First-principles data

δ-CW, -1.5% biaxial strain in the (0001) plane / DFT-PBEsol / mean atomic volume 10 Å³ per atom; vs experimental value: unstrained CW (P-6m2): volume 10.38 Å³/atom (diffraction)
GeNiPdSi in Pm, at 3 GPa / DFT-PBEsol / mean atomic volume 14 Å³ per atom
Ga₃InS₂Se₂ in P3m1, +1.2% biaxial strain in the (10-10) plane / PBE+D3(BJ) / mean atomic volume 25 Å³ per atom
Bi₂NbTa in Imm2 / PET-OMAD-S (machine-learned potential) / mean atomic volume 22 Å³ per atom
As₂CdGe in Aem2 / PET-OMAD-S (machine-learned potential) / mean atomic volume 25 Å³ per atom
2H-CuO₂Sc / rigid-ion Morse (force field) / mean atomic volume 13 Å³ per atom; vs experimental value: volume 12.74 Å³/atom (290 K, diffraction)
Ag₂S in Cmcm, -2.4% biaxial strain in the (100) plane / DFT-PBEsol / mean atomic volume 19 Å³ per atom; vs experimental value: unstrained Ag2S (P21/c): volume 17.97 Å³/atom (diffraction)
As₄KRbRe₄ in C2/m / SevenNet-0 (machine-learned potential) (remark: doubtful: it relaxed to a cell whose proportions differ from the given one's by over 8%) / mean atomic volume 24 Å³ per atom
BrNi₂P in P6̄m2 / DFT-PBE / mean atomic volume 16 Å³ per atom
B₄N₃Sb in Amm2 / rVV10 / mean atomic volume 15 Å³ per atom
CoCu3 in C2/m / PET-OMat-S (machine-learned potential) / mean atomic volume 12 Å³ per atom
NaP₅YZn₆ in I4mm / SevenNet-0 (machine-learned potential) / mean atomic volume 19 Å³ per atom